First-principles data

| crystal | symmetry | case | functional | calculated band gap [eV] | lab value |
|---|---|---|---|---|---|
| Ga1 Pt1 Zr4 | I422 | - | r2SCAN+SOC | 0.0 | - |
| Cd1 Hg3 Se4 | I$\bar{4}$2m | - | HSE06 | 0.2 | - |
| polar orthorhombic hafnia | Pca2$_{1}$ | +2.4% shear strain between [100] and [010] | r2SCAN | 4.9 | unstrained HfO2 (P21/c): band gap = 5.9 eV |
| cinnabar (HgS) | P3221 | - | LDA | 1.2 | band gap = 2.07 eV (red) |
| CN | Pnnm | -0.5% uniaxial strain along [010] | PBEsol | 3.8 | - |
| Al2 Ti3 Zn1 | Cmmm | - | r2SCAN | 0.0 | - |
| K2GaAlO4 | P2/m | - | HSE06 | 5.5 | - |
| diamond cubic tin | - | +1% biaxial strain in the (111) plane | PBEsol | 0.0 | unstrained Sn (α, Fd-3m): band gap = 0.0 eV (300 K) |
| Au1 Ga1 Te2 | I$\bar{4}$2d | - | LAK | 0.0 | - |
| Ir1 Nb1 Ru1 | P6$_{3}$/mmc | - | r2SCAN | 0.0 | - |
| Cd1 Pb3 S1 Te3 | R3m | - | HSE06 | 0.9 | - |
| scheelite-type yttrium orthovanadate | - | - | N12-SX | 4.4 | YVO4 (I41/amd): band gap = 3.7 eV (host lattice of activated phosphor) |
| Cs1 N2 V1 | Fd$\bar{3}$m | - | LAK | 0.9 | - |
| Co1 Ru1 Sc2 | Fm$\bar{3}$m | - | vdW-DF-C09 | 0.0 | - |
| Br4 Rb2 Se1 | I4/mmm | -1% biaxial strain in the (110) plane | evGW0@r2SCAN | 4.4 | - |
| Pb2 Si3 Sn3 | P3m1 | +0.5% biaxial strain in the (10-10) plane | PBEsol | 0.0 | - |
| Ag1 Al1 Hg1 Te3 | Cm | - | r2SCAN0 | 1.8 | - |
| As1 P1 Pd1 Rb2 | P2$_{1}$/m | +2.4% biaxial strain in the (001) plane, other dimensions held | GLLB-SC | 2.2 | - |
| yttrium orthoaluminate perovskite | - | at 3 GPa | r2SCAN+rVV10 | 6.3 | - |
| TiSi2-type titanium digermanide | - | - | optPBE-vdW | 0.0 | band gap = 0 eV (metallic, no gap) |
| Cd1 O2 S2 Zn3 | C2 | +2% biaxial strain in the (001) plane | evGW@r2SCAN | 2.5 | - |
| As2 Cs1 K1 Mg2 | P4mm | on the lattice of CsKMg2P2 | HSE06 | 1.9 | - |
| W4SiC2P | P-6m2 | on the lattice of Nb4SiC2P | HSE06 | 0.0 | - |
| Pt1 Rh1 | Pm$\bar{3}$m | - | LDA+SOC | 0.0 | - |